## ordered Sn0.25Ge0.75 in P2/m, monoclinic
r2SCAN meta-GGA results
lattice constant a: 7.252 Å
unit-cell edge length b: 4.179 Å
unit-cell edge length c: 7.257 Å
crystallographic density Dx: 5.396 g cm⁻³
⟨dNN⟩: 2.510 Å
angle between the a and c axes of the conventional cell: 109.6 degrees

## Zn3PdPt2Zr3(10-10) in P-62m, hexagonal, 6.2 Å film
r2SCAN meta-GGA results
surface formation energy: 2.1 J/m2

## Pb13SbSn2S16 in P1, triclinic
DFT (PBEsol) results
remark: doubtful
largest on-site spin moment: 0.016 μB

## PdSeICl in P-1, triclinic, two-dimensional crystal, 2 layers
rev-vdW-DF2 results
remark: doubtful: the cells may differ in a second way, such as a distortion that only some of them made, so their differences needn't come from the stated change
ionization potential (IP): 6.0 eV

## SnCrO2 in P6_3/mmc, hexagonal, Bi_Sn defect, 1 in 8
DFT-LDA results
near-Fermi-level density of states (DOS, window half-width ≈ 0.4 eV): 0.212 states/eV per atom
spin polarisation near the Fermi level: 45.88 %
total spin magnetic moment of the cell: 23.56 μB
largest on-site spin moment: 2.830 μB

## Zn2InAl2, (100) film, about 10 Å thick (on the ordered crystal's own axes), with Sn for the outermost In
HSE06 hybrid DFT results
computed band-gap energy: 0.0 eV

## ordered Ca2NBr0.5I0.5(11-20) in R-3m, rhombohedral, 7.4 Å film
HISS+SOC results
electron affinity (EA): 1.7 eV

## Mo2W3Nb(110) in Imma, orthorhombic, 6.1 Å film
r²SCAN+SOC results
near-Fermi-level density of states (DOS, window half-width ≈ 0.2 eV): 0.902 states/eV per atom

## ZnAg4 in C2/m, monoclinic, Au_Ag defect (next to 8 Ag and 4 Zn), 1 in 28
DFT (PBEsol) results
energy of substitution: -0.3 eV

## layered hexagonal MoMgN2(11-20), 7.2 Å film
r²SCAN+D3(BJ) results
electron affinity (EA): 3.4 eV

## PdNiAgIn2 in P3m1
WC results
near-Fermi-level density of states (DOS, window half-width ≈ 0.4 eV): 0.507 states/eV per atom

## Pd5Fe4 in I4/mmm, tetragonal
DFT (PBEsol) results
volume per atom: 13 Å³/atom

## Ti3LiO6 in R3, rhombohedral, V_Ti^0 defect (site 3 of 3), 40-atom cell
r²SCAN+rVV10 results
total spin magnetic moment of the cell: 0.000 μB
largest on-site spin moment: 0.000 μB

## CoIr6Ru5(001) in Immm, orthorhombic, 5.7 Å film
r2SCAN meta-GGA results
remark: doubtful
total magnetic moment per atom: 0.3 μB/atom

## AlPtCo5W in Amm2, orthorhombic
optPBE-vdW results
total magnetic moment per atom: 0.5 μB/atom

## tantalum carbide (TaC) in I4/mmm, tetragonal, P_C defect, under -1.6% of biaxial strain in the (001) plane, 1 in 16
r2SCAN meta-GGA results
near-Fermi-level density of states (DOS, window half-width ≈ 0.4 eV): 0.278 states/eV per atom

## Ca2Ni in Cmcm
DFT (PBEsol) results
volume per atom: 27 Å³/atom

## Mg2La3Ag in P4/mmm, Cu substituting for Ag, 1 in 4
HSE06 hybrid DFT results
near-Fermi-level density of states (DOS, window half-width ≈ 0.4 eV): 0.841 states/eV per atom

## stannite SnCdAg2Se4, Cl_Se defect, 1 in 20
HSE06 hybrid DFT results
remark: doubtful
energy of substitution: 0.3 eV

## chalcopyrite copper gallium telluride(110), 8.5 Å film
HSE06 hybrid DFT results
electron affinity (EA): 3.7 eV

## Co2FeHf6N6 in Fmmm, orthorhombic
DFT (PBEsol) results
near-Fermi-level density of states (DOS, window half-width ≈ 0.4 eV): 0.374 states/eV per atom
spin polarisation near the Fermi level: -8.36 %
largest on-site spin moment: 0.561 μB
mixing enthalpy with respect to I4/mmm Hf2CoN2 and I4/mmm Hf2FeN2: 0.141 meV per atom

## Ti5AuIn4 in P4/mmm
DFT-LDA results
near-Fermi-level density of states (DOS, window half-width ≈ 0.2 eV): 0.897 states/eV per atom

## PtSnHfS6 in P312, trigonal, two-dimensional crystal, 1 layer
HSE06+BSE results
binding energy Eb of the lowest-energy direct exciton: 0.848 eV
spectral position of the lowest-energy bright exciton: 1.783 eV

## silver aluminum selenide (AgAlSe2) in R-3m, rhombohedral
PET-MAD-S 1.6 (machine-learned potential) results
volume per atom: 23 Å³/atom
expt.: AgAlSe2 (I-42d): volume = 23.83 Å³/atom (diffraction)